HISS run on MgS3Zn2 (space group Cmc2_1) finished: calculated smallest direct gap = 4.324 eV
DFT-HSE06 run on AlP3Si(001) (space group Pnma), 9.1 Å thick film finished: calculated smallest direct gap = 1.154 eV
DFT-HSE06 run on scheelite-type ScVO4 (space group I41/a), (001) surface, 7.9 Å film finished: calculated smallest direct gap = 4.143 eV; vs expt.: bulk ScVO4 (I41/amd): optical gap 3.49 eV (77 K, lowest band of the luminescence excitation spectrum)
DFT-HSE06 run on As3B2In2P(010) (space group Cm), 3.7 Å thick film finished: calculated smallest direct gap = 1.885 eV
HSE06+D3 run on Se6Sn2Zr (space group R-3) finished: calculated smallest direct gap = 1.202 eV
vdW-DF2 run on CuNiS3Sb (space group P2_12_12_1) finished: calculated smallest direct gap = 0.411 eV
DFT-r2SCAN run on SeZn(001) (space group P4_2/mnm), 12.0 Å thick film finished: calculated smallest direct gap = 2.378 eV; vs expt.: bulk SeZn (zincblende, F-43m): band gap 2.7 eV (298 K)
HSE12s run on NbSe2IBr (space group P-1), sheet, 2 layers finished: calculated smallest direct gap = 1.936 eV
r2SCAN+rVV10 run on As2B4PSb(11-20) (space group R3m), 3.4 Å thick film finished: calculated smallest direct gap = 1.712 eV
DFT-HSE06 run on SSnTe(110) (space group Imma), 5.5 Å thick film finished: calculated smallest direct gap = 0.960 eV
DFT-HSE06 run on Mg3BN3 (space group P4/mmm), (110) surface, 10.9 Å film finished: calculated smallest direct gap = 1.868 eV
HISS run on Au3O6Tl (space group C2/m) finished: calculated smallest direct gap = 3.484 eV, hole mass (harmonic mean over directions) = 1.229 m_e
DFT-HSE06 run on ordered Mg2Si0.25Sn0.75(111) (space group Pm-3m), 7.7 Å thick film finished: calculated smallest direct gap = 0.850 eV
HISS+SOC run on Hf2ZrS4Se2 (space group Cm), sheet, 1 layer finished: calculated smallest direct gap = 1.981 eV, hole mass (harmonic mean over directions) = 0.240 m_e
DFT-PBEsol run on AlP(001) (space group P4_2/mnm), 3.9 Å thick film finished: calculated smallest direct gap = 2.483 eV; vs expt.: bulk AlP (F-43m): smallest direct gap 3.6 eV (298 K, at zone centre)
DFT-r2SCAN run on Ba2V2O7 (space group C2/m), (110) surface, 12.3 Å film finished: calculated smallest direct gap = 3.768 eV; vs expt.: bulk Ba2V2O7 (P-1): band gap 3.09 eV (powder, UV-visible absorption edge)
DFT-HSE06 run on CdSe5Sn4(100) (space group I4/m), 9.3 Å thick film (remark: doubtful: the cells may differ in a second way, such as a distortion that only some of them made, so their differences needn't come from the stated change) finished: calculated smallest direct gap = 1.536 eV
DFT-HSE06 run on BrCoSe (space group C2/m), sheet, 4-layer stack finished: calculated smallest direct gap = 2.059 eV
DFT (LDA) run on CaP4Sr2(010) (space group Fdd2), 8.6 Å thick film finished: calculated smallest direct gap = 0.978 eV
GW (G0W0@r2SCAN) run on As2SiSr(110) (space group I-42d), 7.5 Å thick film finished: calculated smallest direct gap = 2.632 eV
DFT-PBEsol run on AgAlSe2(11-20) (space group P3m1), 5.6 Å thick film finished: calculated smallest direct gap = 1.666 eV; vs expt.: bulk AgAlSe2 (chalcopyrite, I-42d): band gap 2.55 eV
HISS run on ordered Mg0.5Hg0.5Te(110) (space group I-42d), 13.7 Å thick film finished: calculated smallest direct gap = 2.321 eV
vdW-DF3-opt2 run on Br4Cu2KLi (space group I222) finished: calculated smallest direct gap = 2.605 eV
DFT (LDA) run on ordered GaP0.5As0.5 (space group R-3m) finished: calculated smallest direct gap = 0.883 eV; vs expt.: GaP0.5As0.5 (alloy, F-43m): smallest direct gap 2.04 eV (polycrystal, 1e+17 carriers per cm³, 300 K, electroreflectance)